DFT results

## r-BN (R3m), neutral B vacancy, 32-atom cell
rev-vdW-DF2 results
largest spin moment on one atom: 0.551 μB

## R8 germanium
PET-MAD-S 1.6 (machine-learned potential) results
volume: 20.9 Å³ per atom
measured: Ge (Fd-3m): volume = 22.64 Å³/atom (298 K, diffraction)

## TiZrHfN3 (Imm2, #44)
PET-MAD-S 1.6 (machine-learned potential) results
formation energy: -1.94 eV per atom

## NbTiP2 (Imm2, #44)
GGA-PBEsol results
density of states within about 0.2 eV of the Fermi level: 0.960 states/eV per atom
mean Fermi velocity: 2.011 10⁵ m/s

## NaFeO2 (R-3m), (11-20) surface, 7.1 Å film
DFT-LDA results
largest spin moment on one atom: 2.568 μB

## YN (yttrium nitride) (P6_3/mmc, #194), neutral Y-site vacancy, 48-atom cell
AM05 results
remark: doubtful: the moment doesn't fit the electron count, so bands are partly filled on this k-mesh
calculated widest gap near the Fermi level: 1.155 eV
calculated gap between filled and empty levels: 0.000 eV
measured: undoped YN (Fm-3m): band gap = 1.5 eV

## AlInPSb(11-20) surface (R3m, #160), 6.4 Å film
HSE06@PBE results
calculated band gap: 0.99 eV

## Cu2GeSe3 (copper germanium selenide) (Cc, #9), neutral Cu-site vacancy (site 1 of 2), 36-atom cell
r²SCAN results
mean outward shift of the defect site's first shell of neighbours: -0.085 Å
largest shift of a host atom: 0.125 Å

## bcc indium(110) surface, 16.2 Å film
GGA-PBE results
surface energy: 0.32 J/m²
measured: In (I4/mmm): mean surface energy = 0.63 J/m² (generally measured just below melting point)

## FeB-type lanthanum monosilicide (Pnma, #62), neutral La-site vacancy, 32-atom cell, Si-rich
BLYP results
remark: doubtful: it includes the strain energy of another functional's geometry
formation energy: 0.70 eV

## 3R-TaS2 (R3m), sheet, 3 layers
WC results
work function: 6.02 eV
measured: TaS2 (P63/mmc): work function = 5.6 eV

## AlGaIn2O6 (P-6m2, #187), Pb at the In position, 1 in 6
PBEsol+D3(BJ) results
remark: doubtful: it includes the strain energy of another functional's geometry
substitution energy: 2.55 eV

## HfSiC2 (P3m1, #156)
r²SCAN results
lattice constant a: 3.320 Å
lattice constant c: 10.96 Å

## Ni6Pt(100) surface (C2/m, #12), 9.9 Å film
MEAM (force field) results
surface energy: 1.75 J/m²

## chalcopyrite Ga2PAs (I-42d), (110) surface, 13.7 Å film
HSE06@PBE results
electron affinity: 4.03 eV

## ReSTe (F-43m), (110) surface, 8.8 Å film
WC results
remark: doubtful: it includes the strain energy of another functional's geometry
surface energy: 1.23 J/m²

## SrPd2BiP (I4mm)
r²SCAN results
volume: 21.9 Å³ per atom

## Si3GeSn2 (P3m1, #156)
GGA-PBEsol results
lattice constant a: 4.128 Å
lattice constant c: 10.16 Å

## fluorite-type CoSi2 (Fm-3m)
rev-vdW-DF2 results
density of states within about 0.4 eV of the Fermi level: 0.342 states/eV per atom

## SrTe (strontium telluride), film with its surfaces parallel to the (001) planes, about 13 Å thick, with Sn for the outermost Sr
PW91 results
electron affinity: 3.85 eV

## Ta2Nb2CN3 (P3m1), Bi substituting for Nb (next to 6 N), 12.5% Bi
GGA-PBE results
density of states within about 0.4 eV of the Fermi level: 0.380 states/eV per atom

## RuTe2 (Pa-3)
GGA-PBEsol results
remark: doubtful: the gap is so narrow that the bands may be crossed or inverted
calculated band gap: 0.05 eV
measured: band gap = 0.39 eV (single crystal, optical absorption)

## HfTaTe4 (P-3m1), neutral Ta vacancy, 24-atom cell, from the pure elements
PBE+D3(BJ) results
formation energy: 1.76 eV

## PAsO4 (Pnma, #62), Ge at the P position, 1 in 8
PBEsol+U results
net spin moment of the cell: 1 μB
largest spin moment on one atom: 0.662 μB

## Ta2YLaO8 (C2, #5)
DFT-LDA results
lattice constant a: 7.004 Å
lattice constant b: 11.00 Å
lattice constant c: 5.055 Å

## Sn2In2Au(001) surface (C2/m, #12), 12.7 Å film
GGA-PBE results
work function: 4.01 eV

## GaBP2 (P3m1, #156), Si at the Ga position, 1 in 9
MACE-MPA-0+D3(BJ) (machine-learned potential) results
substitution energy: -0.23 eV

## W3NbS8 (Pmm2, #25), neutral W-site vacancy (site 2 of 3), 24-atom cell
r²SCAN+D3(BJ)-ATM+SOC results
density of states within about 0.4 eV of the Fermi level: 0.509 states/eV per atom

## InHf3N4 (Pm-3m, #221), P at the N position (next to 6 Hf), 1 in 16
GGA-PBE results
density of states within about 0.4 eV of the Fermi level: 0.284 states/eV per atom

## scheelite-type silver perrhenate(001) surface, 8.7 Å film
r²SCAN results
ionization energy: 7.38 eV

## α-TiNBr (Pmmn), sheet, 2 layers
vdW-DF-C09 results
electron affinity: 5.53 eV

## CdSnO3 (cadmium metastannate) (C2/m, #12)
GGA-PBE results
formation energy: -1.35 eV per atom